the RPA on the rivals' mixture (on r2SCAN's orbitals) run on gamma-molybdenum monocarbide [P-6m2] finished: energy relative to the competing phase assemblage in the random-phase approximation = -72 meV atom⁻¹
r2SCAN run on (0001) C3Pt2W4 surface [P6_3/mmc], slab: large finished: r²SCAN ΔE_ads(F) = 0.13 eV
r2SCAN run on RuZr35 [P-6m2], ruthenium dissolved at low concentration finished: dopant heat of solution ΔH_sol = 0.18 eV, dopant solution energy at the solubility limit = 1.62 eV, volume change per dopant atom = -10.3 Å^3, Eb (solute–vacancy) = 0.26 eV
r2SCAN run on Ni2In2Ge [P-3m1] finished: magnetization M = 0.0 μB per atom
r2SCAN run on InMg5Sb4 [P-3m1] finished: theoretical density = 4.44 g/cm^3, decomposition energy (negative if stable) = 70 meV atom⁻¹, cohesive energy (E_coh) = 2.50 eV per atom, DOS at EF = 0.22 per eV per atom
a learned potential, on slabs that it relaxed and DFT didn't run on NaSn2Sb2 [R-3m] finished: average surface energy of the equilibrium crystal shape from slabs relaxed with a machine-learned potential rather than DFT = 0.50 J m⁻², percentage area of the dominant form in the equilibrium habit, from slabs optimised with a machine-learned interatomic potential and not DFT = 53 %, equilibrium crystal shape (ECS) flatness (slabs relaxed by ML potential, not DFT) = 1.03, elongation of the equilibrium crystal shape from slabs relaxed with a machine-learned potential rather than DFT = 1, Wulff particle sphericity Ψ (surface slabs relaxed by a machine-learning force field, not DFT) = 0.95
r2SCAN run on Bi2S [P-3m1] finished: theoretical density = 7.94 g/cm^3, decomposition energy (negative if stable) = 47 meV atom⁻¹, cohesive energy (E_coh) = 2.70 eV per atom, DOS at EF = 0.10 per eV per atom
r2SCAN run on Ba2LaNb2O12Ru2Sr [P4_2/nnm], neutral V_O, O-rich regime finished: ΔEf = 5.0 eV
r2SCAN+U run on gamma′-vanadia [Pnma], element: O finished: E_f(V_O) at the surface = 1.44 eV
r2SCAN run on Ba2TiTaO6 [Fm-3m], (111) surface finished: surface energy σ = 1.4 J m⁻²
r2SCAN run on BaGe2La2ORu2 [P4/nmm] finished: V/N = 22 Å³/atom
r2SCAN run on C6Ca2Pd [P-3m1] finished: calculated band-gap energy = 0.0 eV
DD-RSH-CAM with spin-orbit coupling run on Zn2InGaAl2Sn2N8 [Pc] finished: calculated DD-RSH-CAM minimum direct gap minus fundamental gap = 0.00 eV
r2SCAN, against HSE06's band edges run on AsB3P2 [Cmc2_1], H_i finished: donor ionisation energy (EC − ED) = 1.13 eV, ionization energy of the deepest defect level, measured from the nearer band edge = 0.68 eV, acceptor level above the VBM = 0.68 eV, formation energy of interstitial H⁺ with the Fermi level at the valence band maximum = 2.62 eV
r2SCAN run on N17V16 [P-6m2] finished: theoretical density = 6.24 g/cm^3, cohesive energy (E_coh) = 5.99 eV per atom, DOS at EF = 0.236 per eV per atom
r2SCAN run on (113) Ge3Zr2 surface [Pmmn] finished: surface energy σ = 1.1 J m⁻²
r2SCAN run on KCaAu2As2 [P-3m1], neutral Ca vacancy, Ca-rich finished: ΔEf = 4.5 eV
r2SCAN run on Sc3Hf3Hg2PbB8N [P3m1] finished: theoretical density = 9.71 g/cm^3, decomposition energy (negative if stable) = 81 meV atom⁻¹, cohesive energy (E_coh) = 5.87 eV per atom, DOS at EF = 0.19 per eV per atom
r2SCAN run on NaHoTi2O6 [Pm], no spin finished: theoretical density = 5.77 g/cm^3
r2SCAN run on MgO6PdTe [P-31c] finished: V/N = 11 Å³/atom
r2SCAN run on OZr3 [R-3c] finished: modulus of elasticity in shear = 65 GPa, Young's modulus (Y) = 168 GPa
r2SCAN+rVV10 run on KBa8Cu8P8 [P-3m1] finished: theoretical density = 5.11 g/cm^3, decomposition energy (negative if stable) = 34 meV atom⁻¹, cohesive energy (E_coh) = 4.03 eV per atom, DOS at EF = 0.17 per eV per atom
r2SCAN run on (11-20) N27O9Zr32 surface [P31m] finished: surface energy σ = 1.9 J m⁻²
r2SCAN run on Ge9Hf10O40Te [C2] finished: theoretical density = 8.44 g/cm^3, decomposition energy (negative if stable) = 40 meV atom⁻¹, cohesive energy (E_coh) = 6.32 eV per atom
r2SCAN+rVV10 run on InAsO3 [R-3] finished: theoretical density = 5.30 g/cm^3, cohesive energy (E_coh) = 4.39 eV per atom
r2SCANh run on AuO24Sn7Sr8 [P-1] finished: magnetization M = 0.0 μB per atom
r2SCAN run on Co3FeMn2Si2 [R3m] finished: bulk modulus B0 = 188 GPa
r2SCAN run on AsHf4Ir2Pd2SbSn2 [R3m] finished: E_form = -0.9 eV per atom
HSE06 run on Ga4As2O9 [Pbam] finished: calculated Eg (direct) = 4.90 eV, calculated Eg^SOC = 4.89 eV
r2SCAN run on Cr2CN [P-6m2] finished: bulk modulus B0 = 365 GPa
r2SCAN run on V3Ni10Ga [C2/m], (11-2) surface finished: surface energy σ = 2.2 J m⁻²
r2SCAN+D4 run on BiCdClO2 [P4mm] finished: V/N = 20 Å³/atom [measured: BiCdClO2 (P21/m): volume = 18.65 Å³/atom (293 K, diffraction)]